Compound; Space group; Theory; Remark; Result; expt.
lonsdaleite-type Sn; -; PBEsol; -; "shear modulus (Hill average) 22.73 GPa; Young's modulus (Hill average) 57.84 GPa; elastic constant C11 75.72 GPa; elastic constant C12 29.75 GPa; elastic constant C13 20.55 GPa; elastic constant C33 87.95 GPa"; "Sn (I41/amd): Young's modulus 50 GPa; Sn (β, I41/amd): shear modulus 18.4 GPa (293 K)"
CSi7; P-4m2; PBE; doubtful: the k-mesh, or the interpolation on it, may be too coarse; "shear modulus (Hill average) 55.44 GPa; Young's modulus (Hill average) 140.6 GPa; elastic constant C11 149.5 GPa; elastic constant C12 85.16 GPa; Poisson's ratio (Hill average) 0.268; Vickers hardness (empirical estimate) 8.371 GPa"; -
HgZn2SeTe2; P3m1, trigonal; PBEsol+D3(BJ); doubtful; "shear modulus (Hill average) 16.16 GPa; Young's modulus (Hill average) 44.34 GPa; elastic constant C11 76.06 GPa; elastic constant C12 47.92 GPa; elastic constant C13 42.94 GPa; elastic constant C33 102.6 GPa"; -
Sr3FeWO7 (strontium iron tungsten oxide); I4mm, tetragonal; SevenNet-l3i5 (machine-learned potential); -; "shear modulus (Hill average) 55.81 GPa; Young's modulus (Hill average) 143.5 GPa; elastic constant C11 222.3 GPa; elastic constant C12 70.64 GPa; elastic constant C13 73.91 GPa; elastic constant C33 143.6 GPa"; -